- RbAg₃S₂ [#12]: DD-r²SCANH with spin-orbit coupling calculated E_gap 1.45 eV
- LiCaSb [#62]: G0W0 with spin-orbit coupling calculated E_gap 1.57 eV
- NaAlTe₂ [#122]: r²SCAN+rVV10 calculated E_gap 2.82 eV
- BaGa₂GeSe₆ [#1]: r2SCAN calculated E_gap 2.35 eV [measured: BaGa2GeSe6 (R3): band gap = 2.81 eV]
- K4CdO3 [Cc]: G0W0 with spin-orbit coupling calculated E_gap 3.20 eV
- Na₂LiAlP₂ [#64]: HSE06 calculated E_gap 2.61 eV
- Ca₈TaNb₇O₂₄(O₂)₄ [#1]: G0W0 with spin-orbit coupling calculated E_gap 5.40 eV
- AgZn2GaSe4 [I-42m]: HSE06 calculated E_gap 1.77 eV
- KScTe2 [R-3m]: HSE06 calculated E_gap 1.56 eV
- Ag₂GeS₃ [#36]: DD-r²SCANH with spin-orbit coupling calculated E_gap 1.80 eV [measured: band gap = 1.98 eV (optical absorption edge)]
- AgMg₂GaTe₄ [#121]: an optimally tuned hybrid with spin-orbit coupling calculated E_gap 2.46 eV
- Yb3Al5O12 [Ia-3d]: HSE06 calculated E_gap 5.05 eV
- Na2O [Fm-3m]: HSE06 calculated E_gap 3.50 eV
- InAl₂N₃ [#186]: HSE06 calculated E_gap 2.48 eV
- Ba24Sr7MgO32 [R3m]: r²SCAN0 calculated E_gap 4.56 eV
- Sc₁₇Mo₃TcO₃₆ [#1]: HSE06 calculated E_gap 1.48 eV
- Zn16O15S [Cm]: B3LYP calculated E_gap 2.67 eV
- Sr₂GaSnN [#11]: HSE06 calculated E_gap 0.15 eV
- Ba₂₄CrZr₅O₃₆ [#2]: HSE06 calculated E_gap 2.62 eV
- TlScS2 [P63/mmc]: r2SCAN calculated E_gap 1.20 eV [measured: band gap = 1.51 eV (optical)]
- Al8As7N [C2], no spin: r²SCAN+rVV10 calculated E_gap 1.33 eV
- Cd₂Si₂AsP₃ [#81]: r²SCAN+rVV10 calculated E_gap 1.46 eV
- Pb₇Ni₈SnI₈O₄₈ [#5]: HSE06 calculated E_gap 1.95 eV
- Cd₃BeSe₄ [#121]: HSE06 calculated E_gap 2.03 eV
- SrAg₂SnS₄ [#23]: DD-RSH-CAM with spin-orbit coupling calculated E_gap 1.52 eV
- MgZn₂As₂ [#164]: B3LYP calculated E_gap 0.91 eV
- Ca3Hf2O7 [Ccce]: HSE06 calculated E_gap 5.58 eV
- Sc3Mg2Os [Cmmm]: r2SCAN calculated E_gap 0.00 eV
- La₃ScO₆ [#148]: an optimally tuned hybrid with spin-orbit coupling calculated E_gap 6.28 eV
- Y16Zr15GeO56 [R-3m]: HSE06 calculated E_gap 4.40 eV
- defect chalcopyrite CdAl₂Te₄: DD-r²SCANH with spin-orbit coupling calculated E_gap 2.65 eV
- Zn₂SnGeN₄ [#31]: DD-r²SCANH with spin-orbit coupling calculated E_gap 2.17 eV